Calculated properties

Compound, Symmetry, System, experiment, Theory, Remark, Result
AlTaW2Mo4 intermetallic, #166, -, -, DFT (PBE), -, calculated energy band gap 0.00 eV
Co3NiSi8, Cmmm, -, -, DFT (PBE), -, cell volume per atom 12.9 Å³/atom
Rh, -, -, -, PW91, -, DOS within ~0.2 eV of E_F 1.384 states/eV per atom; mean Fermi velocity ⟨v_F⟩ 5.836 10⁵ m/s
rhombohedral perovskite GaLaO3, -, started as R-3c, volume 11.91 Å³/atom (diffraction), vdW-DF-cx, -, cell volume per atom 11.9 Å³/atom
CoPt3Ni2Si3 (cobalt platinum nickel silicide), #156, -, -, vdW-DF-C09, doubtful: it includes the strain energy of another functional's geometry, E_form -0.21 eV atom⁻¹
Li3SbS3, #161, -, -, HSE06@PBE, -, calculated energy band gap 3.27 eV
A15 Ta3Si, -, +1.5% uniaxial strain along [110], -, DFT (PBE), -, cell volume per atom 16.9 Å³/atom
ordered W0.5Mo0.5S0.5Se1.5, #156, -, -, HSE06 hybrid DFT, -, calculated energy band gap 1.27 eV
ordered SrHf0.5Ti0.5O3, #25, +3% shear strain between [010] and [100], -, DFT (PBEsol), -, avg. NN distance r_NN 2.087 Å; distance from oxygen to the closest atom in its first coordination shell 1.839 Å; distance from oxygen to the furthest atom in its first coordination sphere 2.065 Å
ordered Sn0.25Si0.75, #156, -, -, CHGNet 0.3.0 (machine-learned potential), without LO-TO splitting, ω_max(Γ) 344 cm^-1
KLaV2O6 (potassium lanthanum vanadium oxide), #123, -, -, MACE-MPA-0 (machine-learned potential), -, elastic tensor component C44 82.95 GPa
RbAuO2, Cmcm, +2.4% biaxial strain in the (001) plane, -, DFT (PBEsol), -, distance from rubidium to the furthest atom in its first coordination sphere 3.042 Å; perpendicular strain ε_⊥ along the (001) normal -0.572 %